| Compound | Space group | Case | Method | Remark | Result | experiment |
|---|---|---|---|---|---|---|
| hexagonal InAlS$_{3}$ | P6$_{3}$/mmc | - | PBEsol | - | calculated minimum direct band gap 0.907 eV | - |
| TaMoSe$_{4}$ | - | sheet, uniaxial strain of -3% in the sheet plane, transverse to the shortest primitive vector | rev-vdW-DF2 | - | near-Fermi-level density of states (DOS, window half-width ≈ 0.2 eV) 0.642 states/eV per atom | - |
| orthorhombic W$_{3}$MoSe$_{8}$ | Pmm2 | (010) biaxial strain, ε = +3% | PBE | - | conduction-band effective mass 0.58 mₑ | - |
| rhombohedral Ge$_{2}$C$_{3}$ | R3m | 8 GPa | GFN1-xTB (tight binding) | - | V/N 11 Å³ per atom | - |
| orthorhombic MgCdSn$_{2}$Se$_{4}$ | Cmmm | -1.6% [001] uniaxial strain | PBE | - | maximum first-shell Mg–neighbour separation r$_{max}$ 2.873 Å; average transverse strain 0.504 % | - |
| tetragonal Ba$_{2}$CuTeSe$_{6}$ | I4/m | 1.5 GPa | r2SCAN | - | lattice parameter along the a axis 6.701 Å; c 12.39 Å; crystal density 5.610 g/cm^3; mean distance to the closest neighbouring atom 2.698 Å; shortest Cu nearest-neighbour distance 2.373 Å; maximum first-shell Cu–neighbour separation r$_{max}$ 2.373 Å | - |
| tetragonal VMoC | I$\bar{4}$m2 | - | PET-OMat-S (machine-learned potential) | - | bulk modulus B 214 GPa | - |
| Pt2Al3 | P-3m1 | -2.4% biaxial strain in the (0001) plane | MACE-MPA-0 (machine-learned potential) | - | softest optical mode frequency at q = 0 (negative if unstable) 104.3 cm⁻¹ | - |
| orthorhombic SnSi$_{3}$C$_{2}$Ge$_{2}$ | Pmm2 | (001) biaxial strain, ε = +0.8% | r2SCAN | - | maximum first-shell Si–neighbour separation r$_{max}$ 2.309 Å; lattice strain perpendicular to the (001) planes -1.001 % | - |
| monoclinic CsYMg$_{8}$ | C2/m | - | PET-OMat-S (machine-learned potential) | - | softest optical mode frequency at q = 0 (negative if unstable) 47.21 cm⁻¹ | - |
| Ga2SbBr | P-6m2 | - | rev-vdW-DF2 | - | crystal density 4.721 g/cm^3; mean distance to the closest neighbouring atom 2.683 Å; lattice parameter along the a axis 3.719 Å; average nearest-neighbor distance at the 3-coordinate Sb site 2.753 Å | - |
| rock-salt scandium nitride | Fm$\bar{3}$m | - | r2SCAN | - | V/N 11 Å³ per atom | volume = 11.39 Å³/atom (diffraction) |
| monoclinic Y$_{2}$AlBN$_{4}$ | Cm | 10 GPa | GLLB-SC | - | conduction-band effective mass 0.44 mₑ | - |
| orthorhombic Sr$_{2}$HfPbO$_{6}$ | Pmm2 | - | MACE-MPA-0 (machine-learned potential) | without LO-TO splitting | ω$_{max}$(Γ) 695 cm⁻¹ | - |
| rhombohedral InAl$_{3}$P$_{4}$ | R3m | - | WC | - | V/N 22 Å³ per atom | - |
| Sr2TiN2Br2 | I4/mmm | - | PBEsol | - | V/N 20 Å³ per atom | - |